Simulation summary

* AsCCsY2 (#99), +1% biaxial strain in the (001) plane, other dimensions held: GGA-PBE theoretical band gap 0.43 eV
* Ga3As2Sb (P3m1): GGA-PBEsol (remark: doubtful: the k-mesh, or the interpolation on it, may be too coarse) shear modulus (Hill average) 31.87 GPa, Young's modulus (Hill average) 81.55 GPa, elastic constant C11 104.5 GPa, elastic constant C12 48.43 GPa, Poisson's ratio (Hill average) 0.279, Vickers hardness (empirical estimate) 4.812 GPa
* orthorhombic magnesium germanium nitride: MS2 theoretical smallest direct gap 2.990 eV [experimental value: MgGeN2 (Pna21): band gap = 4.28 eV (film, optical transmittance)]
* BiClMnS2 (#12): SevenNet-0 (machine-learned potential) shear modulus (Hill average) 16.36 GPa, Young's modulus (Hill average) 42.44 GPa, Poisson's ratio (Hill average) 0.297, longitudinal speed of sound in a polycrystal 3.274 km/s, transverse speed of sound in a polycrystal 1.760 km/s, elastic Debye temperature 206.2 K
* LaO6Ti2Y (#164): r²SCAN largest spin moment on one atom 0.135 μB
* CN5Ti6 (#164), on the lattice of Hf6CN5: GGA-PBE density of states within about 0.4 eV of the Fermi level 0.529 states/eV per atom
* MgZn2-type Al2Hf, +0.8% biaxial strain in the (0001) plane: r²SCAN+rVV10 density of states within about 0.4 eV of the Fermi level 0.323 states/eV per atom
* Bi2SbScSe2Te4, ultrathin sheet, +1.5% biaxial strain in its plane: HSE theoretical smallest direct gap 1.615 eV